CsNaNbOF5 (Pbcn): calculated and measured properties

Volume. Calculations give 17.19 Å³/atom with DFT (r2SCAN). Experiment gives 17.12 Å³/atom (153 K, diffraction).